DFT results

Compound  Space group  System  expt.  Functional  Calculated band gap [eV]
cubic GaN  -  (110) face, 6.4 Å thick  bulk GaN (zincblende, F-43m): band gap 3.3 eV (low temperature)  PBE0@PBE  3.34
Cs<sub>3</sub>As<sub>2</sub>I<sub>9</sub>  P-3m1  -  -  GGA-PBE  1.33
ordered SnS<sub>0.5</sub>Se<sub>0.5</sub>  R-3m  (11-20) face, 8.3 Å thick  -  HSE  1.23
rocksalt LuN  -  (001) face, 14.1 Å thick  bulk LuN (rock-salt, Fm-3m): band gap 1.55 eV  HSE  1.08
ordered ZnS<sub>0.5</sub>Se<sub>0.5</sub>  R3m  (11-20) face, 5.8 Å thick  -  TPSS  2.25
GeSi2N4  P21/m  (001) surface, 13.6 Å film  -  PBEsol+D3  3.10
α-GeS  -  2D slab, 1-layer  GeS (Pnma): band gap 1.6 eV (nanostructure, 60 layers, absorption edge)  rSCAN  1.98
WRuO<sub>4</sub> (tungsten ruthenium oxide)  Cmmm  -  -  GGA-PBE  0.00